formula	symmetry	case	functional	remark	result	measured
SnSi4C5	P3m1	-0.75% biaxial strain in the (0001) plane	DFT-PBEsol	-	cell length a 3.155 Å; c-axis length 13.09 Å; density ρ 4.283 g cm⁻³; average nearest-neighbor distance 1.901 Å; shortest bond length from Sn to its first coordination sphere 2.045 Å; longest Sn bond length in the first coordination shell 2.185 Å	-
SnMgO2	-	sheet, +3% uniaxial strain along a shortest lattice vector	optB88-vdW	-	in-plane uniaxial stress (+ tensile, − compressive) 0.907 N/m	-
GeCSi<sub>4</sub>N<sub>8</sub>	R3m, #160	-	PET-OMAD-S (machine-learned potential)	-	lowest zone-center optical phonon frequency (negative if imaginary) 161.8 cm⁻¹	-
ScPb<sub>2</sub>NbO<sub>6</sub>	Pmm2, #25	-	DFT-r2SCAN	doubtful	orientationally averaged effective hole mass (harmonic average) 0.600 m₀	-
TiNbO4	P21/c	-	WC	doubtful	average DOS within approximately ±0.4 eV of the Fermi level 0.598 states/eV per atom; DOS spin polarization near E<sub>F</sub> 28.39 %	-
TlAg<sub>2</sub>PS<sub>4</sub>	I-42m, #121	-	DFT-PBEsol	-	density ρ 5.521 g cm⁻³; average nearest-neighbor distance 2.320 Å; cell length a 6.556 Å; c-axis length 8.108 Å; ⟨d<sub>NN</sub>⟩ (Tl site, 8-fold coordination) 3.256 Å	-
VW<sub>2</sub>Ge<sub>3</sub>Si<sub>3</sub>	Cm, #8	biaxial ε<sub>∥</sub> = -1.5%, (001) plane	DFT-PBE	-	average DOS within approximately ±0.2 eV of the Fermi level 0.320 states/eV per atom	-
CdHgZnTe<sub>3</sub>	P3m1, #156	-	DFT-PBE	-	formation energy from the elements -0.3 eV atom⁻¹	-
ZrSnS<sub>4</sub>	-	ultrathin sheet, under an in-plane biaxial strain of +0.5%	WC	doubtful: the gap is so narrow that the bands may be inverted	orientationally averaged effective hole mass (harmonic average) 0.326 m₀	-
CaNi4C	P6/mmm	-	DFT-PBE	-	volume 12 Å³/atom	-
wurtzite InSb	P6<sub>3</sub>mc, #186	under biaxial strain of +1.6% in the (0001) plane, other dimensions fixed	PBEsol0	-	theoretical band gap 0.6 eV	unstrained InSb (zincblende, F-43m): band gap 0.17 eV (300 K)
NaPb5	P-421m	-	PET-OMat-S (machine-learned potential)	-	lowest zone-center optical phonon frequency (negative if imaginary) -37.80 cm⁻¹	-
body-centered cubic Ru	-	-	DFT-PBEsol	-	volume 14 Å³/atom	Ru (P63/mmc): volume 13.57 Å³/atom (diffraction)
Cu<sub>2</sub>InAlTe<sub>4</sub>	I-4, #82	-	DFT-PBEsol	-	theoretical band gap 0.5 eV	-
LaPd<sub>3</sub>	Pm-3m, #221	constrained to the ScPd<sub>3</sub> lattice	DFT-PBE	-	average DOS within approximately ±0.2 eV of the Fermi level 0.205 states/eV per atom; Fermi velocity averaged over the Fermi surface 8.262 10⁵ m/s; polarization-averaged intraband plasma energy 4.877 eV; direction-averaged ρλ 17.74 10⁻¹⁶ Ω m²	-
In5GaAs6	Cm	-	DFT-PBEsol	doubtful: it includes the strain energy of another functional's geometry	formation energy from the elements -0.2 eV atom⁻¹	-
HfSn<sub>2</sub>S<sub>5</sub>Se	-	ultrathin sheet, under an in-plane biaxial strain of -0.75%	optB88-vdW	doubtful	CBM depth below vacuum 6.0 eV	-
PdNiGeSi	Pmn21	+1.5% biaxial strain in the (001) plane	DFT-PBE	-	average DOS within approximately ±0.2 eV of the Fermi level 0.274 states/eV per atom; strain energy 4.146 meV/atom; average in-plane normal stress (+ tensile, − compressive) 3.033 GPa	-
Pb<sub>2</sub>SeTe	R-3m, #166	-	DFT-PBEsol	doubtful: it includes the strain energy of another functional's geometry	formation energy from the elements -0.5 eV atom⁻¹	-
NbCrN	P4/nmm, #129	biaxial ε<sub>∥</sub> = -1.5%, (001) plane	PET-MAD-S 1.6 (machine-learned potential)	-	strain energy 11.69 meV/atom; average in-plane normal stress (+ tensile, − compressive) -11.51 GPa	-
Sr<sub>2</sub>HfSnO<sub>6</sub>	I4/m, #87	biaxial ε<sub>∥</sub> = -1%, (001) plane	DFT-PBEsol	-	volume 13 Å³/atom	-
In<sub>3</sub>GaSe<sub>3</sub>S	P3m1, #156	biaxial ε<sub>∥</sub> = +3%, (0001) plane	PET-MAD-S 1.6+D3(BJ) (machine-learned potential)	-	volume 28 Å³/atom	-
PdNiGe2	Pmn21	-	rSCAN	doubtful: it includes the strain energy of another functional's geometry	formation energy from the elements -0.3 eV atom⁻¹	-
Ga4AlAs2Sb3	R3m	-	vdW-DF-cx	doubtful: it includes the strain energy of another functional's geometry	formation energy from the elements -0.2 eV atom⁻¹	-
CdIn<sub>2</sub>SnO<sub>6</sub>	P-6m2, #187	-	DFT-r2SCAN	-	average DOS within approximately ±0.2 eV of the Fermi level 0.086 states/eV per atom	-
Ge<sub>2</sub>N<sub>2</sub>O	Cmc2<sub>1</sub>, #36	-1.5% axial strain in the [001] direction	DFT-r2SCAN	-	theoretical min. direct gap 3.516 eV	-
Hf<sub>2</sub>ZrNbO<sub>8</sub>	Cmmm, #65	-	MACE-MPA-0 (machine-learned potential)	without LO-TO splitting	maximum zone-center phonon frequency (no LO-TO splitting) 661 cm⁻¹	-
Ta<sub>4</sub>C<sub>5</sub>	I4/m, #87	biaxial ε<sub>∥</sub> = +2%, (001) plane	DFT (LDA)	-	average DOS within approximately ±0.2 eV of the Fermi level 0.361 states/eV per atom	-
Te	P4/mmm, #123	-	DFT (LDA)	-	incompressibility 60 GPa	Te (P3121): bulk modulus 23 GPa (measurement temperature between 1 and 300 K)
Zn2SSe	R3m	-	DFT-PBE	-	static ε<sub>r</sub> 10	-
Mg3SnZr2O9	Cmmm	at 12 GPa	vdW-DF-C09	-	theoretical band gap 1.5 eV	-
InAlPSb	P-4m2, #115	-	DFT-PBEsol	-	c<sub>44</sub> 36.76 GPa	-